Calculated properties

We ran r2SCAN meta-GGA on Na8SnO6 (space group R-3) and found that its density is 3.50 g/cm³, its energy above competing phases is 51 meV/atom and its cohesive energy is 3.46 eV/atom.
We ran r2SCANh on Ca15Sc(BO3)(SeO3)15 (space group P1) and found that its formation energy is -2.10 eV/atom.
We ran DFT-LDA on a Zn<sub>3</sub>Be<sub>12</sub>Cu<sub>8</sub>Zr<sub>2</sub>Sc<sub>4</sub>(110) slab (space group I4/mmm, #139) and found that its surface energy is 2.20 J/m2.
We ran HSE06 hybrid DFT on NiMg<sub>2</sub>O<sub>4</sub> (space group Cmmm, #65) and found that its computed least direct gap is 3.33 eV, its density is 4.08 g/cm³ and its energy above competing phases is 59 meV/atom.
When AuNa<sub>3</sub>Te<sub>2</sub>Br<sub>12</sub> (space group P-1, #2) is calculated with r2SCAN+rVV10, the density is 4.45 g/cm³, the energy above competing phases is 30 meV/atom and the cohesive energy is 2.48 eV/atom.
We ran r2SCAN meta-GGA on MgAl2SnSb4 (space group I-4) and found that its magnetic moment is 0.00 μB/atom.
We ran r2SCAN meta-GGA on Ti<sub>16</sub>N<sub>17</sub> (space group P-6m2, #187) and found that its density is 5.31 g/cm³, its energy above competing phases is 74 meV/atom, its cohesive energy is 6.57 eV/atom and its states at Fermi level is 0.37 per eV per atom.
We ran r2SCAN meta-GGA on PtRe<sub>2</sub>C (space group P6<sub>3</sub>/mmc, #194) and found that its formation energy is 0.33 eV/atom.
When a Sn<sub>12</sub>Au<sub>3</sub>Pd<sub>8</sub>Os(011) slab (space group P2/m, #10) is calculated with r2SCAN meta-GGA, the surface energy is 0.90 J/m2.
When Al<sub>2</sub>MgCaLi<sub>2</sub>N<sub>4</sub> (space group P2<sub>1</sub>/c, #14) is calculated with r2SCAN meta-GGA, the shear modulus is 80 GPa and the Young's modulus is 196 GPa.
When ordered AlSb<sub>0.5</sub>As<sub>0.5</sub> (space group I-42d, #122) is calculated with derived from HSE06, and from the study of doping limits (r2SCAN+rVV10, against HSE06's band edges), the span between the two doping limits is 2.52 eV.
We ran r2SCAN meta-GGA on the (100) surface of TiTaFeCoAs2 (space group Pmm2) (no spin) (remark: may be polar) and found that its surface energy is 2.31 J/m2.
When GeSi7C8 (space group R3m) is calculated with r2SCAN meta-GGA, the volume is 10.6 Å³/atom.
We ran r2SCAN meta-GGA on a Sn<sub>2</sub>Pd(101) slab (space group P4/mbm, #127) and found that its surface energy is 0.65 J/m2.
When RhOsFe<sub>2</sub> (space group Fm-3m, #225) is calculated with r2SCAN meta-GGA, the magnetic moment is 0.00 μB/atom.
When a Hf<sub>9</sub>In<sub>4</sub>N<sub>6</sub>(0001) slab (space group P-3m1, #164) (slab: large) is calculated with BEEF-vdW, on RPBE's structures, the adsorption energy of H by BEEF-vdW is 0.27 eV.
We ran r2SCAN meta-GGA on K3Bi3Se4S2 (space group P-3m1) and found that its volume is 29.4 Å³/atom.
We ran r2SCAN meta-GGA on a neutral O vacancy in Nd15Al16O48 (space group R32) (O-rich) and found that its formation energy is -0.09 eV.
We ran r2SCAN+rVV10 on Fr<sub>3</sub>C<sub>8</sub> (space group R-3m, #166) and found that its formation energy is -0.04 eV/atom.
We ran r2SCAN+rVV10 on an Au<sub>2</sub>MoNb<sub>2</sub>(107) slab (space group I4/mmm, #139) and found that its work function is 4.65 eV.
We ran HSE06 hybrid DFT on Ta<sub>4</sub>In<sub>2</sub>O<sub>11</sub> (space group R-3c, #167) and found that its magnetic moment is 0.00 μB/atom.
When Ta<sub>2</sub>Hf<sub>5</sub>CsN<sub>8</sub> (space group P-6m2, #187) is calculated with r2SCAN meta-GGA, the density is 12.39 g/cm³, the energy above competing phases is 131 meV/atom, the cohesive energy is 6.94 eV/atom and the states at Fermi level is 0.24 per eV per atom.
We ran r2SCAN meta-GGA on a Be<sub>7</sub>Os<sub>5</sub>Sm<sub>6</sub>(10-10) slab (space group P6<sub>3</sub>/mcm, #193) and found that its work function is 3.23 eV.
When Mg3ScN3 (space group P63/mmc) is calculated with r2SCAN meta-GGA, the density is 3.14 g/cm³, the energy above competing phases is 95 meV/atom and the cohesive energy is 4.55 eV/atom.
When Al<sub>9</sub>Ir<sub>2</sub>Ba (space group P6/mmm, #191) (nonmagnetic calculation) is calculated with r2SCAN meta-GGA, the volume is 19.4 Å³/atom.
When Ag2CdGeS4 (space group Pna21) is calculated with r2SCANh, the computed least direct gap is 2.00 eV, the computed band gap with spin-orbit coupling is 1.98 eV, the density is 4.77 g/cm³ and the energy above competing phases is -15 meV/atom. In experiments on it, the optical gap is 2.32 eV (at an unstated temperature, by diffuse reflectance spectroscopy), the band gap is 2.32 eV (UV/vis/NIR diffuse reflectance) and the density is 4.827 g/cm³ (orthorhombic, Pna2_1, X-ray density).
When SiS<sub>2</sub> (silicon disulfide) (space group C2/c, #15) is calculated with r2SCAN meta-GGA, the shear modulus is 8 GPa and the Young's modulus is 20 GPa.
When SnSc<sub>2</sub>Y<sub>2</sub>SiO (space group P4/nmm, #129) is calculated with r2SCAN meta-GGA, the formation energy is -1.31 eV/atom.
When a Ni<sub>2</sub>ZrSi<sub>2</sub>(105) slab (space group I4/mmm, #139) (nonmagnetic calculation) is calculated with r2SCAN meta-GGA, the surface energy is 2.09 J/m2.
We ran r2SCAN, against HSE06's band edges on interstitial Cl in Bi2GeTeO8 (space group P-1) and found that its defect's donor level, below the conduction-band bottom is 1.32 eV, its defect's acceptor level, above the valence-band top is 2.78 eV and its defect's deepest level, from the nearer band edge is 1.32 eV.
When Fe<sub>3</sub>CoBa<sub>8</sub>S<sub>16</sub> (space group Pm, #6) is calculated with r2SCAN+rVV10, the formation energy is -1.60 eV/atom.
When Ga<sub>2</sub>Fe<sub>3</sub>Mn<sub>4</sub> (space group P-1, #2) is calculated with r2SCAN meta-GGA, the mean energy of a set of vacancies is 1.42 eV.